Within SCAN, ScNbO4 (P-4m2, #115) is found to have a calculated band gap of 2.23 eV. Measurements on ScNbO4 (monoclinic wolframite-type, P2/c) find a band gap of 4.8 eV (powder, UV-vis diffuse reflectance).
SnSi3O8 (C2, #5) was studied in PBE, where its density equals 2.820 g/cm³, its mean distance to the nearest neighbour equals 1.666 Å, its lattice constant a equals 7.312 Å, its lattice constant b equals 7.274 Å, its lattice constant c equals 7.329 Å and its β of the conventional cell equals 90.38 °.
Within PBEsol, InGa3O6 (R3) (+1.2% biaxial strain in the (0001) plane) is found to have an electron effective mass of 0.19 electron masses.
Within LDA, Cu2PI (P-6m2, #187) is found to have a formation energy of 0.17 eV per atom.
Cu12AlZnBi2 (P-6m2, #187) (-2.4% strain applied along the [11-20] axis) was studied in PBEsol, where its volume equals 13.6 Å³ per atom.
Pb2HfSnO6 (Pmm2) (+1% biaxial strain in the (010) plane) was studied in PET-OMat-S (machine-learned potential), where its volume equals 14.6 Å³ per atom.
beta-Si3N4 (P6_3/m, #176) (-0.75% (0001) biaxial strain) was studied in GFN1-xTB (tight binding), where its calculated smallest direct gap equals 5.399 eV. When unstrained Si3N4 (c (cubic), Fd-3m) is measured, the band gap is 4.8 eV.
Within PBEsol, Li2NiO2 (Immm, #71) (remark: without LO-TO splitting) is found to have a highest zone-center phonon of 617 cm⁻¹.